Calculated properties

Experimentally, Co2VGa (Fm-3m) has a volume of 12.08 Å³/atom (diffraction). Calculations on Co2VGa (Fm-3m) with revPBE yield a cell volume per atom of 12.2 Å³/atom.